compound & symmetry & system & measured & functional & theoretical direct band gap [eV] \\
\hline
ZrO$_2$ & Pbcn, No. 60 & - & ZrO2 (monoclinic, P21/c): smallest direct gap = 5.3 eV (electron energy loss spectroscopy) & HSE06 hybrid DFT & 6.060 \\
Ge3ZrO8 & P-4m2 & - & - & GW (G0W0@PBE) & 2.993 \\
wurtzite GaP & P6$_3$mc, No. 186 & - & GaP (P63mc): band gap = 2.19 eV (nanostructure, film, 10 K, photoluminescence excitation) & GW (G0W0@PBE) & 1.897 \\
CsLuTi$_2$O$_6$ & Amm2, No. 38 & at p = 4.5 GPa & - & mBJ & 3.635 \\
ordered Mg$_{0.5}$Zn$_{0.5}$Se$_{0.25}$Te$_{0.75}$ & Fmm2, No. 42 & -0.5% axial strain in the [100] direction & - & HSE06@PBE & 2.287 \\
ordered Pb$_2$SnS$_2$Te$_{0.5}$Se$_{0.5}$ & Amm2, No. 38 & (001) plane strained biaxially by -0.5% & - & GGA-PBE & 0.816 \\
yellow TlI & - & - & band gap = 2.8 eV & rev-vdW-DF2 & 1.994 \\
ZrSnSSe$_3$ & P3m1, No. 156 & - & - & r2SCAN+rVV10 & 1.275 \\
ordered Ga$_{0.5}$Al$_{0.5}$As & Pmn2$_1$, No. 31 & - & - & HSE03 & 1.634 \\
AgLiS & Cmcm, No. 63 & (010) plane strained biaxially by +2% & - & HSE06@PBE & 3.075 \\
Rb$_2$SnF$_6$ & P-3, No. 147 & +3.6% shear deformation between [0001] and [1-100] & - & HSE06@PBE & 7.492 \\
ordered CdS$_{0.25}$Se$_{0.25}$Te$_{0.5}$ & P3m1, No. 156 & -1% axial strain in the [0001] direction & - & GW (G0W0@PBE) & 0.767 \\